DFT results

| formula | symmetry | case | functional | remark | result | experiment |
|---|---|---|---|---|---|---|
| Hf3TiIr6 | Amm2 | - | PET-OMat-S (machine-learned potential) | without LO-TO splitting | ω_max(Γ) 223 cm^-1 | - |
| beryllium cadmium oxide BeCdO2 | I-42d | - | r2SCAN | - | c33 144.7 GPa; c44 93.40 GPa; Poisson's ratio νH in the Hill approximation 0.324; polycrystalline longitudinal sound velocity 6.159 km s⁻¹; vt (polycrystal) 3.141 km s⁻¹; θD from the mean sound velocity 479.3 K | - |
| anti-CdCl2-type cesium monoxide | - | +1.5% (0001) biaxial strain | PBEsol | doubtful | lattice constant c 20.40 Å; lattice strain perpendicular to the (0001) planes -1.201 % | unstrained Cs2O (R-3m): a = 4.256, c = 18.99 Å (X-ray powder diffraction) |
| In3AlGaP2As3 | Pm | uniaxially strained by -1.6% along [001] | HSE06 | - | mean atomic volume 24.9 Å3/atom | - |